First-principles data

We ran r²SCAN on orthorhombic As$_{2}$O$_{5}$ and found that its maximum thickness-shear-mode (TSM) coupling coefficient k² is 0.1 %, its largest effective e$_{31}$ of a substrate-clamped film is 0.12 C m⁻² and its energy harvesting figure of merit in the optimum orientation is 0.15 GPa.

When conduction electrons in As$_{2}$Se$_{2}$S (space group R3m) is calculated with r2SCAN + spin-orbit coupling (remark: The undoped crystal's own electrons and holes change the coefficient by 10 μV/K or more up to 10¹⁹ per cm³ at 900 K, and the second set's often at heavier doping and lower temperature too. Those values hang on the gap, and on giving electrons and holes the same relaxation time. r2SCAN usually makes a gap too narrow. HSE06 gives these bands a gap of 0.97 eV), the thermopower at 900 K for a doping level of 1e+18 cm⁻³ is -209 μV/K, the thermopower at 900 K for a doping level of 1e+19 cm⁻³ is -420 μV/K, the thermopower at 900 K for a doping level of 1e+20 cm⁻³ is -272 μV/K and the thermopower at 900 K for a doping level of 1e+21 cm⁻³ is -142 μV/K.

When La$_{3}$WO$_{6}$(BO$_{3}$) (space group P6$_{3}$) is calculated with r²SCAN, the P$_{sp}$ is 37.3 μC/cm2, the upper-bound estimate of the polarization reversal barrier E$_{b}$ is 19.3 meV atom⁻¹, the potential-well depth of the polar phase (upper limit) is 19.3 meV atom⁻¹, the upper limit of the intrinsic coercive field is 11.3 MV/cm and the energy difference ΔE (non-polar reference minus polar structure) is 19.3 meV atom⁻¹.

When conduction electrons in DyPdSb (space group P6$_{3}$mc) is calculated with HSE, the thermopower at 900 K for a doping level of 1e+18 cm⁻³ is 1 μV/K, the thermopower at 900 K for a doping level of 1e+19 cm⁻³ is -1 μV/K, the thermopower at 900 K for a doping level of 1e+20 cm⁻³ is -19 μV/K and the thermopower at 900 K for a doping level of 1e+21 cm⁻³ is -86 μV/K.

We ran r²SCAN on La$_{3}$AgGeS$_{7}$ (space group P6$_{3}$) and found that its heat of formation is -1.77 eV/atom.

We ran r²SCAN on La$_{3}$Ge$_{6}$N$_{11}$ (space group P4bm) and found that its rms atomic displacement of lanthanum per Cartesian direction at 0 K is 0.034 Å, its rms atomic displacement of germanium per Cartesian direction at 0 K is 0.033 Å and its rms atomic displacement of nitrogen per Cartesian direction at 0 K is 0.057 Å.

We ran r²SCAN on SrAl$_{2}$S$_{4}$ (space group Fddd) (calculated at 600 K) and found that its κ$_{L}$ along a in a single 100 nm grain is 1.7 W/m·K, its phonon thermal conductivity in the b direction inside one 100 nm grain is 1.5 W/m·K and its κ$_{L}$ ∥ c (within one 100 nm grain) is 0.76 W/m·K.

When ZrV$_{2}$O$_{6}$ (space group Cm) is calculated with r2SCAN+U and HSE06 (remark: signs depend on the cell's orientation), the piezoelectric stress coefficient e$_{11}$ is -0.27 C m⁻², the piezoelectric stress coefficient e$_{12}$ is 0.42 C m⁻², the piezoelectric stress coefficient e$_{13}$ is 0.19 C m⁻², the piezoelectric stress coefficient e$_{15}$ is 0.78 C m⁻², the piezoelectric stress coefficient e$_{24}$ is 1.15 C m⁻² and the piezoelectric stress coefficient e$_{26}$ is 0.48 C m⁻².

We ran r²SCAN on Zn$_{3}$Ga$_{2}$Cr$_{12}$S$_{24}$ (space group I$\bar{4}$m2) (calculated at 300 K) and found that its percentage ratio of third-order to harmonic forces under classical thermal sampling is 16, its percentage contribution of four-phonon processes to the scattering of heat-carrying phonons is 3 and its percentage contribution of tunneling to thermal conductivity is 2.

We ran r2SCAN + spin-orbit coupling on conduction electrons in Sr(HSeO$_{3}$)$_{2}$ (space group P$\bar{1}$) (remark: The electrons are so heavy that they may hop rather than move in bands, which the calculation assumes) and found that its thermopower at 900 K for a doping level of 1e+18 cm⁻³ is -832 μV/K, its thermopower at 900 K for a doping level of 1e+19 cm⁻³ is -634 μV/K, its thermopower at 900 K for a doping level of 1e+20 cm⁻³ is -435 μV/K and its thermopower at 900 K for a doping level of 1e+21 cm⁻³ is -237 μV/K.

We ran r2SCAN and r2SCAN+rVV10 on NbSeO$_{5}$ (space group P1) and found that its largest linear electro-optic coefficient is 33.7 pm/V, its maximum n³r is 361 pm/V and its maximum electro-optic figure of merit n³r/ε (ε along the field) is 12.4 pm/V.

When AgSc5Se8 (space group F-43m) (at 300 K) is calculated with r2SCAN+rVV10, the upper cut-off frequency enclosing 50% of the integrated spectral thermal conductivity κ(ω) is 28 cm⁻¹ and the upper cut-off frequency enclosing 90% of the integrated spectral thermal conductivity κ(ω) is 105 cm⁻¹.

When holes in Ag$_{2}$CuAsO$_{4}$ (space group P1) is calculated with HSE06 + spin-orbit coupling, the thermopower at 600 K for a doping level of 1e+18 cm⁻³ is 764 μV/K, the thermopower at 600 K for a doping level of 1e+19 cm⁻³ is 566 μV/K, the thermopower at 600 K for a doping level of 1e+20 cm⁻³ is 368 μV/K and the thermopower at 600 K for a doping level of 1e+21 cm⁻³ is 178 μV/K.

We ran r2SCAN+U on MgSnVF$_{6}$ (space group P$\bar{3}$1c) (remark: has imaginary modes) and found that its most negative vibrational frequency of the lattice is -26 cm⁻¹, its maximum phonon frequency is 518 cm⁻¹ and its zone-center wavenumber ν$_{LO}$ of the highest longitudinal mode is 518 cm⁻¹.

When holes in BaBi$_{2}$Se$_{4}$ (space group Cmcm) is calculated with r2SCAN + spin-orbit coupling (remark: The undoped crystal's own electrons and holes change the coefficient by 10 μV/K or more up to 10¹⁸ per cm³ at 300 K, up to 10¹⁹ at 600 K and up to 10²⁰ at 900 K, and the second set's often at heavier doping and lower temperature too. Those values, of which some even have their sign reversed, hang on the gap, and on giving electrons and holes the same relaxation time. r2SCAN usually makes a gap too narrow. HSE06 gives these bands a gap of 0.38 eV), the thermopower at 900 K for a doping level of 1e+18 cm⁻³ is -116 μV/K, the thermopower at 900 K for a doping level of 1e+19 cm⁻³ is -59 μV/K, the thermopower at 900 K for a doping level of 1e+20 cm⁻³ is 270 μV/K and the thermopower at 900 K for a doping level of 1e+21 cm⁻³ is 154 μV/K.

When MgZn$_{2}$N$_{2}$ (space group P$\bar{3}$m1) is calculated with r²SCAN, the maximum phonon frequency is 617 cm⁻¹, the zone-center wavenumber ν$_{LO}$ of the highest longitudinal mode is 611 cm⁻¹, the mean vibrational frequency is 300 cm⁻¹, the Debye temperature from the first moment of the phonon density of states is 575 K, the largest gap in the phonon spectrum is 0 cm⁻¹ and the ZPE is 55.7 meV atom⁻¹.

We ran r²SCAN on CaNb$_{2}$O$_{6}$ (space group P$\bar{3}$1m) (remark: has imaginary modes) and found that its high-frequency dielectric constant is 4.38, its RI is 2.09, its birefringence is 0.426, its sub-bandgap reflectance is 0.125, its electronic contribution to the polarizability is 15.1 Å³ per formula unit and its highest polar longitudinal optical phonon frequency is 746 cm⁻¹. Experiment gives CaNb2O6 (Pbcn) a refractive index of 2.07 (along a, alpha index).

When GeO (space group Pmn21) (at 600 K) is calculated with r2SCAN+rVV10, the percentage ratio of third-order to harmonic forces under classical thermal sampling is 25, the percentage contribution of four-phonon processes to the scattering of heat-carrying phonons is 23 and the percentage contribution of tunneling to thermal conductivity is 3.

When Ba2FeGe2O7 (space group P-421m) is calculated with r2SCAN+U and HSE06, the C$_{11}$ is 128 GPa, the C$_{12}$ is 69.3 GPa, the C$_{13}$ is 55.6 GPa, the C$_{33}$ is 113 GPa, the C$_{44}$ is 30.9 GPa and the C$_{66}$ is 39.0 GPa.

We ran r2SCAN+rVV10 on ZnCr$_{2}$Te$_{4}$ (space group Fd$\bar{3}$m) (calculated at 300 K) and found that its percentage ratio of third-order to harmonic forces under classical thermal sampling is 18, its percentage contribution of four-phonon processes to the scattering of heat-carrying phonons is 6 and its percentage contribution of tunneling to thermal conductivity is 2.

When BaNi$_{2}$Ge (space group Pmmn) is calculated with r²SCAN, the resistivity ρ$_{a}$ at T = 300 K is 16 μΩ cm, the b-axis resistivity at 300 K is 12 μΩ cm and the c-axis resistivity at 300 K is 190 μΩ cm.

We ran r²SCAN on Rb$_{3}$Co(CN)$_{6}$ (space group P2$_{1}$/c) and found that its maximum phonon frequency is 2206 cm⁻¹, its mean vibrational frequency is 497 cm⁻¹, its Debye temperature from the first moment of the phonon density of states is 953 K, its largest gap in the phonon spectrum is 1575 cm⁻¹, its ZPE is 92.4 meV atom⁻¹ and its mass-specific isochoric heat capacity at 298 K is 0.626 J/g·K.

We ran r2SCAN+U on LaCo$_{3}$O$_{6}$ (space group C2/m) and found that its V/N is 11.6 Å^3/atom.

When holes in Y$_{3}$BiO$_{6}$ (space group Cmc2$_{1}$) is calculated with HSE06 + spin-orbit coupling, the thermopower at 900 K for a doping level of 1e+18 cm⁻³ is 699 μV/K, the thermopower at 900 K for a doping level of 1e+19 cm⁻³ is 501 μV/K, the thermopower at 900 K for a doping level of 1e+20 cm⁻³ is 305 μV/K and the thermopower at 900 K for a doping level of 1e+21 cm⁻³ is 128 μV/K.